Calculated properties

At the evGW0@r2SCAN level, CsRbHCl (R3m) shows a calculated smallest direct gap of 6.436 eV. At the r2SCAN+SOC level, LaCuAl2Ga (I4mm, no. 107) shows a N(E) within ~0.2 eV of E_F of 0.272 states/eV per atom. Experiment gives SO2 (Aea2) a highest zone-centre phonon of 1322 cm⁻¹ (infrared absorption). At the CHGNet 0.3.0+D3(BJ) (machine-learned potential) level, SO2 (P42/mbc) (remark: without LO-TO splitting) shows a highest-frequency Γ mode without LO–TO splitting of 1102 cm⁻¹. According to PBEsol, Sn3GeO8 (Immm) (remark: without LO-TO splitting) has a highest-frequency Γ mode without LO–TO splitting of 769 cm⁻¹. According to MS-PBEl, Mg2Sr (I4_1/amd, no. 141) has a N(E) within ~0.4 eV of E_F of 0.743 states/eV per atom. At the r²SCAN level, Sc3RuAg2 (P4/mmm, no. 123) (+2% [001] uniaxial strain, lateral dimensions fixed) (remark: without LO-TO splitting) shows a highest-frequency Γ mode without LO–TO splitting of 283 cm⁻¹. According to r²SCAN, ScSn2TaO6 (Amm2, no. 38) has an average volume per atom of 13.9 Å^3/atom. According to r²SCAN, CsSiSe3 (P-1) (remark: doubtful: two programs disagree under PBEsol) has a CBM effective mass of 0.78 m₀. At the PBE0+SOC level, ordered In0.75Ga0.25Te0.5Se0.5 (R3m, no. 160) (shear strain of +0.75% between the [1-100] and [11-20] directions) shows a calculated smallest direct gap of 0.936 eV. Experimentally, YVO4 (I41/amd) has a band gap of 3.7 eV (phosphor host, Eu activated). At the HSE06 level, scheelite-type YVO4 shows a calculated electronic band gap of 4.40 eV. At the PBEsol level, PbSc2GeO6 (R3, no. 146) shows a directional harmonic mean hole mass ⟨1/m_h*⟩⁻¹ of 2.514 m₀, a G_VRH of 60.20 GPa, a polycrystalline Young's modulus (Hill) of 159.9 GPa, an elastic stiffness constant C11 of 262.8 GPa and an elastic stiffness constant C12 of 128.3 GPa. Measurements on ReTe2 (orthorhombic, Pbca) find a density of 9.712 g/cm³ (calculated from lattice constants). According to r2SCAN+rVV10, ReTe2 (P6_3/mmc, no. 194) has a crystal density of 9.284 g/cm3, an average nearest-neighbor distance of 2.687 angstrom, an a of 3.683 angstrom, a c-axis length of 13.44 angstrom and a mean Re-site bond distance (CN = 6) of 2.687 angstrom. According to HSE06, Ta (Im-3m) (+1.2% uniaxial strain along [111]) has a N(E) within ~0.2 eV of E_F of 1.080 states/eV per atom, an average Fermi velocity of 6.999 10⁵ m/s, an energy relative to the unstrained structure of 1.485 meV atom⁻¹ and a σ_uniaxial (tensile > 0) of 2.430 GPa. According to r2SCAN+rVV10, ordered In0.25Ga0.75P0.25Sb0.75 (P3m1, no. 156) has a ΔH_f of -0.17 eV/atom. According to LDA, Ag2AlBTe4 (I-4, no. 82) (remark: doubtful: it includes the strain energy of another functional's geometry) has a ΔH_f of -0.03 eV/atom. At the r2SCANh level, CsCdSb (P6_3/mmc, no. 194) shows a calculated smallest direct gap of 0.857 eV. At the HSE06 level, ordered In0.5Ga0.25Al0.25As (Pm, no. 6) shows a crystal density of 5.068 g/cm3, an average nearest-neighbor distance of 2.504 angstrom, an a of 7.213 angstrom, a b lattice parameter of 4.170 angstrom, a c-axis length of 7.230 angstrom and a ∠(a, c) of the conventional cell of 109.4 deg. At the PBEsol+SOC level, TiAuGa (F-43m, no. 216) ((001)-plane biaxial strain: -2.4%) shows a calculated electronic band gap of 0.42 eV. According to LDA, A15 Nb3Pt (Pm-3n, no. 223) has a N(E) within ~0.2 eV of E_F of 1.234 states/eV per atom. At the PET-OMat-S (machine-learned potential) level, Nb4CN3 (P-3m1) (remark: without LO-TO splitting) shows a highest-frequency Γ mode without LO–TO splitting of 687 cm⁻¹. According to HSE06, ordered Zn0.5Hg0.5PbS2 (P-42m, no. 111) (lattice parameters set to ZnCd2HgS4 values) has a calculated smallest direct gap of 1.587 eV. At the PBEsol level, Au2Cu3 (I4/mmm, no. 139) (12 GPa) shows a N(E) within ~0.2 eV of E_F of 0.279 states/eV per atom. At the PBEsol level, AgLaO2 (P63/mmc) (remark: without LO-TO splitting) shows a highest-frequency Γ mode without LO–TO splitting of 440 cm⁻¹. At the BEEF-vdW level, CdZn2S2Te (Imm2, no. 44) shows a calculated electronic band gap of 0.47 eV.